Formula & Space group & Case & Method & Remark & Result & lab value \\
\hline
rutile O2Ru & - & +1% [001] uniaxial strain & LDA & - & computed band gap 0.0 eV & unstrained O2Ru (P42/mnm): band gap 0 eV (a metal, no gap) \\
rock-salt CHf & Fm-3m & - & PBEsol & - & lattice constant a 4.605 Å; density 12.96 g/cm³; mean distance to the nearest neighbour 2.303 Å; shortest distance from C to its first shell of neighbours 2.303 Å; longest distance from C to its first shell of neighbours 2.303 Å & a = 4.628 Å (B1), density 12.3 g/cm³ (rocksalt, 298 K) \\
CLa2 & R-3m & - & PBEsol & - & density of states within about 0.2 eV of the Fermi level 0.696 states/eV per atom; mean Fermi velocity 4.036 10⁵ m/s; Drude plasma energy (mean over directions) 3.691 eV; Drude plasma energy (in the basal plane) 4.145 eV; Drude plasma energy (along c) 2.550 eV; resistivity times mean free path, ρλ (mean over directions) 18.18 10⁻¹⁶ Ω m² & - \\
RuSi2W & Fm-3m & - & PBEsol & - & elastic constant C44 57.09 GPa; Poisson's ratio (Hill average) 0.373; longitudinal speed of sound in a polycrystal 5.686 km/s; transverse speed of sound in a polycrystal 2.556 km/s; elastic Debye temperature 363.6 K & - \\
hexagonal close-packed Re & - & biaxial ε_∥ = +2.4%, (0001) plane & PBE & - & volume 15 Å³/atom & unstrained Re (P63/mmc): volume 14.71 Å³/atom (diffraction) \\
zinc-blende ZnS & F-43m & +1.5% uniaxial strain along [111] & PBE+D3 & - & energy relative to the unstrained cell 1.844 meV/atom; uniaxial stress, positive in tension 1.894 GPa & - \\
GaLiSi & F-43m & fixed LiAlSi cell & PBEsol & - & mean distance to the nearest neighbour 2.555 Å; mean distance from the Ga site to its 4 nearest neighbours 2.555 Å & - \\
BeMoO4 & I-4 & - & PBEsol & doubtful & electron effective mass 3.96 m_e & - \\
RbTe2Y & R-3m & - & LDA & - & bulk modulus 34 GPa & - \\
CNNbTi & I41md & - & PET-OMat-S (machine-learned potential) & - & formation energy -1.1 eV/atom & - \\
C2MoSi & P63mc & - & PBE & - & density of states within about 0.2 eV of the Fermi level 0.343 states/eV per atom & - \\
B2NP & P-4m2 & -0.5% [001] uniaxial strain & PBEsol & - & elastic constant C33 505.2 GPa; elastic constant C44 250.8 GPa; energy relative to the unstrained cell 0.316 meV/atom; uniaxial stress, positive in tension -2.265 GPa; Poisson's ratio (Hill average) 0.148; longitudinal speed of sound in a polycrystal 12.72 km/s & - \\
YAg2Al & Fm-3m & - & LAK & - & volume 21 Å³/atom & - \\
CuAu-ordered GaP0.5As0.5 & - & biaxial ε_∥ = -1%, (001) plane & HSE06 & - & computed band gap 1.8 eV & unstrained GaP0.5As0.5 (alloy, F-43m): band gap 2.05 eV \\
ordered NaI0.75Cl0.25 & Pm-3m & - & mBJ & - & electron effective mass 0.38 m_e & - \\
ordered AlP0.5As0.5 & P3m1 & - & PBEsol & - & shear modulus (Hill average) 41.14 GPa; Young's modulus (Hill average) 105.2 GPa; elastic constant C11 140.0 GPa; elastic constant C12 55.37 GPa; elastic constant C13 40.64 GPa & - \\